BLYP+D3(BJ) run on CsLiCdO2 in P-1, (010) surface, 16.9 Å film finished: E_vac − E_CBM = 1.7 eV
r2SCAN+D4 run on Rb3OI in P63/mmc, (11-20) facet, d_slab = 11.6 Å finished: E_vac − E_CBM = 0.8 eV
GGA-PBEsol run on Bi2FeO6 in P42/mnm finished: lattice parameter a = 4.873 angstrom, lattice parameter c = 9.733 angstrom
SCAN run on ordered Sn0.375Ge0.625S0.375Te0.625 in Pm (remark: doubtful: it includes the strain energy of another functional's geometry) finished: enthalpy of formation = -0.1 eV per atom
GGA-PBEsol run on Rh5ScMg4 in P4/mmm finished: DOS near E_F (about ±0.4 eV) = 0.588 states/eV per atom
CAM-B3LYP run on ringwoodite (magnesium orthosilicate), arsenic on the silicon site (As_Si), substituted fraction x = 1/8 (remark: doubtful) finished: calculated largest E_g near the Fermi energy = 4.670 eV; vs expt.: undoped Mg2SiO4 (Pnma): optical gap = 8.4 eV (optical absorption and reflectivity)
r²SCAN run on MnAgSe2 in P-3m1, (11-20) facet, d_slab = 5.6 Å finished: surface energy = 0.6 J/m^2
LDA run on CsHSe in R3m, antimony on the selenium site (Sb_Se), substituted fraction x = 1/16 (remark: doubtful: it includes the strain energy of another functional's geometry) finished: energy of substitution = 2.5 eV